Simulation summary

## AuGa (Pnma), (001) surface, 12.6 Å film
PBEsol+D3 results
E_vac − E_F: 4.29 eV

## Hf2ZrSe5Te, neutral Zr-on-Se antisite (site 4 of 5) in a sheet, 27-atom cell
GGA-PBE results
remark: doubtful
E_vac − E_F: 4.18 eV

## rock-salt HfN(001) slab (Fm-3m, #225), 11.3 Å film
r²SCAN results
E_vac − E_F: 2.20 eV
experiment: HfN (Fm-3m): work function 3.7 eV

## Ge2Al2S5 (P-3m1, #164), sheet, 2 layers
rev-vdW-DF2 results
remark: doubtful
E_vac − E_F: 5.54 eV

## rock-salt YSb(001) slab (Fm-3m, #225), 15.3 Å film
GGA-PBEsol results
E_vac − E_F: 4.23 eV

## LaTiGe2 (Cmcm), (001) surface, 4.1 Å film
r²SCAN results
E_vac − E_F: 3.19 eV

## Pt2GeSi(010) slab (Pmc21, #26), 12.0 Å film
GGA-PBEsol results
E_vac − E_F: 4.72 eV

## SnSi3CGe3(010) slab (Cm, #8), 5.8 Å film
GGA-PBE results
E_vac − E_F: 4.96 eV

## rock-salt TiN (Fm-3m), (110) surface, 10.5 Å film
DFT-LDA results
E_vac − E_F: 3.53 eV
experiment: TiN (Fm-3m): work function 4.7 eV

## tetragonal FeTe (P4/nmm, #129), sheet, 1 layer
GGA-PBEsol results
E_vac − E_F: 4.29 eV
experiment: FeTe (P4/nmm): work function 4.43 eV (film, 10 layers, (001) face, UPS)

## MgFeF4(100) slab (Cmmm, #65), 10.0 Å film
GGA-PBEsol results
E_vac − E_F: 5.25 eV

## C54-TiSi2(001) slab, 10.7 Å film
GGA-PBE results
E_vac − E_F: 3.70 eV
experiment: TiSi2 (Fddd): work function 4.1 eV

## MgCuZnO3 (P3m1), (11-20) surface, 4.8 Å film
GGA-PBEsol results
E_vac − E_F: 4.91 eV

## ScInN2 (R-3m), (10-10) surface, 4.7 Å film
r²SCAN+D3(BJ) results
E_vac − E_F: 3.69 eV

## SrGe2(11-20) slab (P-3m1, #164), 6.2 Å film
r²SCAN results
remark: doubtful: the cell may not be fully relaxed
E_vac − E_F: 3.51 eV

## L1₁-ordered PtCu(10-10) slab, 5.5 Å film
vdW-DF-C09 results
E_vac − E_F: 5.22 eV

## VSiC2(11-20) slab (R3m, #160), 9.2 Å film
GGA-PBEsol results
E_vac − E_F: 4.52 eV

## Pt(110) slab (Fm-3m, #225), 12.5 Å film
RPBE+SOC results
E_vac − E_F: 5.10 eV
experiment: work function 5.5 eV (single crystal, (110) face)

## NbSe2, neutral Nb vacancy defect (Vac_Nb) in a sheet, under +2.4% of biaxial strain in its plane, 36-atom cell
GGA-PBEsol results
E_vac − E_F: 5.63 eV

## TlBiS2(11-20) slab (R-3m, #166), 6.1 Å film
GGA-PBEsol results
E_vac − E_F: 4.19 eV

## WMoGeSi3(010) slab (Amm2, #38), 4.6 Å film
r²SCAN results
E_vac − E_F: 4.41 eV

## PtSeTe(10-10) slab (P-3m1, #164), 17.0 Å film
GGA-PBE results
E_vac − E_F: 5.07 eV

## AuCu2(11-20) slab (P-3m1, #164), 4.2 Å film
GGA-PBE results
E_vac − E_F: 4.72 eV

## ZrGa3(100) slab (I4/mmm, #139), 5.8 Å film
GGA-PBEsol results
E_vac − E_F: 4.16 eV